When rhombohedral Ag<sub>2</sub>PbSnCl<sub>6</sub> (space group R3, #146) is calculated with r²SCAN, the atomic volume is 28 A^3/atom.
We ran r²SCAN on tetragonal Na<sub>2</sub>CsNbO<sub>4</sub> (space group I-42m, #121) (-1% biaxial strain in the (001) plane) and found that its atomic volume is 18 A^3/atom.
When orthorhombic SnPbSeTe (space group Pmm2, #25) is calculated with SevenNet-l3i5 (machine-learned potential), the atomic volume is 33 A^3/atom.
When orthorhombic molybdenum disilicide (space group Cmcm, #63) is calculated with HSEsol, the atomic volume is 13 A^3/atom. Measurements on MoSi2 (I4/mmm) find a volume of 13.42 Å³/atom (diffraction).
When monoclinic K<sub>3</sub>MgCoBiO<sub>6</sub> (space group C2, #5) is calculated with HSE, the atomic volume is 14 A^3/atom.
We ran HSE on MnIrBr6 (space group R-3) (remark: doubtful) and found that its atomic volume is 27 A^3/atom.
When tetragonal ordered Mg<sub>0.5</sub>Hg<sub>0.5</sub>S (space group I-42d, #122) is calculated with AM05, the atomic volume is 24 A^3/atom.
We ran GGA-PBEsol on SnC5Si2 (space group Amm2) and found that its atomic volume is 13 A^3/atom.
When β-mercuric sulfide (space group F-43m, #216) is calculated with LDA, the atomic volume is 24 A^3/atom. Experiment gives it a volume of 25.05 Å³/atom (diffraction).
When rhombohedral silver aluminum disulfide (space group R-3m, #166) is calculated with r²SCAN, the atomic volume is 20 A^3/atom. Experimentally, AgAlS2 (P3m1) has a volume of 18.14 Å³/atom (diffraction).
We ran rMS-RPBEl on tetragonal ordered Cd<sub>0.5</sub>Hg<sub>0.5</sub>O (space group P4/mmm, #123) and found that its atomic volume is 14 A^3/atom. In experiments on Cd0.5Hg0.5O (C2/m), the volume is 15.04 Å³/atom (diffraction).
When tetragonal VMo (space group P4/nmm, #129) (2 + 2 superlattice) is calculated with PET-OMAD-S (machine-learned potential), the atomic volume is 14 A^3/atom.
We ran HSE on rhombohedral ZnIn<sub>4</sub>Sb<sub>4</sub>S (space group R3m, #160) and found that its atomic volume is 32 A^3/atom.
When monoclinic MgLa<sub>2</sub>TiO<sub>6</sub> (space group C2/m, #12) is calculated with CHGNet 0.3.0+D3(BJ) (machine-learned potential), the atomic volume is 12 A^3/atom. As measured, MgLa2TiO6 (P21/c) has a volume of 12.10 Å³/atom (diffraction).
When tetragonal GaGe<sub>2</sub>Sb (space group I-42d, #122) (at 1.5 GPa) is calculated with GGA-PBEsol, the atomic volume is 25 A^3/atom.
When cubic ordered Rb<sub>0.5</sub>K<sub>0.5</sub>Br (space group Fm-3m, #225) is calculated with GGA-PBEsol, the atomic volume is 32 A^3/atom.